First-principles data

| crystal | space group | case | functional | remark | result | expt. |
|---|---|---|---|---|---|---|
| CaV2O5 | Pmmn, No. 59 | - | PBEsol+U | - | max. atomic spin moment ms 1.028 μ_B | - |
| Cu2CoSnSe4 | I-42m, No. 121 | - | LDA | - | max. atomic spin moment ms 1.595 μ_B | - |
| GdCuOSe | P4/nmm, No. 129 | +0.75% [100] uniaxial strain | HSE | - | max. atomic spin moment ms 6.932 μ_B; total energy per atom referenced to zero strain 0.439 meV/atom; uniaxial stress (tension positive) 1.105 GPa | - |
| PbIrF6 | R-3, No. 148 | - | LDA+SOC | - | max. atomic spin moment ms 0.254 μ_B; highest atom-resolved orbital moment mL in absolute value 0.476 μ_B | - |
| EuMn2Sb2 | P-3m1, No. 164 | - | HSE12s | not the ground state | max. atomic spin moment ms 7.068 μ_B | - |
| CrGa2Se4 | P-3m1, No. 164 | - | HSE | - | max. atomic spin moment ms 3.731 μ_B | - |
| Mn2SnS4 | Cmmm | +0.75% shear strain between [010] and [100] | AM05 | - | max. atomic spin moment ms 4.182 μ_B | - |
| Fe2PbO4 | Fd-3m, No. 227 | - | PBEsol+U | not the ground state | max. atomic spin moment ms 4.341 μ_B | - |
| ZrVO4 | Pc, No. 7 | - | TASK | - | max. atomic spin moment ms 1.116 μ_B | - |
| orthorhombic CuGeO3 | Pmma, No. 51 | -1.5% [010] uniaxial strain | r²SCAN | not the ground state | max. atomic spin moment ms 0.686 μ_B | - |
| SrMoF6 | P312 | - | r²SCAN | - | max. atomic spin moment ms 1.282 μ_B | - |
| Cs2IrClBr5 | I4mm, No. 107 | - | HSE12s | - | max. atomic spin moment ms 0.709 μ_B | - |
| LiLu2RuO6 | P21/c, No. 14 | - | HISS | - | max. atomic spin moment ms 1.925 μ_B | - |
| SrTiF5 | C2/c | at 1.5 GPa | GGA-PBEsol | - | max. atomic spin moment ms 0.732 μ_B | - |
| TiReSeTe3 | P3m1, No. 156 | - | HSE | doubtful | max. atomic spin moment ms 0.127 μ_B | - |
| Mn2CoAl | F-43m, No. 216 | -1% [001] uniaxial strain | mBJ | - | max. atomic spin moment ms 3.318 μ_B | - |
| CdI2-type VI2 | P-3m1, No. 164 | - | r2SCAN+rVV10 | - | max. atomic spin moment ms 2.813 μ_B | - |
| TiNb2CN2 | P3m1, No. 156 | - | r2SCAN+SOC | - | max. atomic spin moment ms 0.434 μ_B; highest atom-resolved orbital moment mL in absolute value 0.008 μ_B | - |
| Ba2IrPdO6 | Fm-3m, No. 225 | in the Ba2IrNiO6 lattice | HISS | - | max. atomic spin moment ms 1.611 μ_B | - |
| FeAuF6 | R-3, No. 148 | (10-10) biaxial strain, ε = +0.8% | GGA-PBEsol | - | max. atomic spin moment ms 3.474 μ_B; total energy per atom referenced to zero strain 0.284 meV/atom; mean biaxial stress (tension positive) 0.388 GPa | - |
| Rb2VI3F | Immm, No. 71 | - | HSEsol | - | max. atomic spin moment ms 2.413 μ_B | - |
| TiAgF6 | P-1, No. 2 | (001) biaxial strain, ε = +1.5% | GGA-PBEsol | - | max. atomic spin moment ms 0.594 μ_B; total energy per atom referenced to zero strain 0.296 meV/atom; mean biaxial stress (tension positive) 0.212 GPa | - |
| CuCl3 | C2/m, No. 12 | - | PBEsol+SOC | - | max. atomic spin moment ms 0.666 μ_B; highest atom-resolved orbital moment mL in absolute value 0.052 μ_B | - |
| CdCrF6 | R-3, No. 148 | in the ZnCrF6 lattice | HSE | - | max. atomic spin moment ms 1.726 μ_B | - |
| spinel MgV2O4 | Fd-3m, No. 227 | -1.6% [001] uniaxial strain | HSE | not the ground state | max. atomic spin moment ms 1.865 μ_B | MgV2O4 (Fd-3m): ordered moment 0.47 μB (for V, the component along c, at a low temperature, by neutron diffraction, on a single crystal) |
| AgMnAlTe3 | P1, No. 1 | - | r²SCAN | - | max. atomic spin moment ms 4.460 μ_B; direction-averaged hole mass mh (harmonic mean) 0.748 m_0 | - |
| CaV2O4 | Fd-3m, No. 227 | - | TASK | - | max. atomic spin moment ms 2.013 μ_B | CaV2O4 (antiferromagnetic low-temperature phase, P21/c): ordered moment 1.06 μB (for V, neutron powder diffraction) |
| PdNiF6 | R-3, No. 148 | applied [0001]–[11-20] shear of +1.5% | r2SCAN+rVV10 | - | max. atomic spin moment ms 1.700 μ_B; total energy per atom referenced to zero strain 0.488 meV/atom; tangential stress 0.923 GPa | - |
| PtMnS4 | P2/m, No. 10 | - | r2SCAN+rVV10 | not the ground state | max. atomic spin moment ms 3.156 μ_B | - |
| MoAlO4 | Cmmm, No. 65 | in the MoInO4 lattice | HSE | doubtful: differences from other cells or methods may come from unequal k-meshes, smearings or other settings | max. atomic spin moment ms 0.696 μ_B | - |
| Al3VO4Cl4 | Fmm2 | - | r2SCAN+D3(BJ) | - | max. atomic spin moment ms 1.607 μ_B | - |
| Ag2CoSnS4 | I-42m, No. 121 | ε_biax = +1.6% in the (100) plane, all other strains zero | vdW-DF | - | max. atomic spin moment ms 2.283 μ_B | - |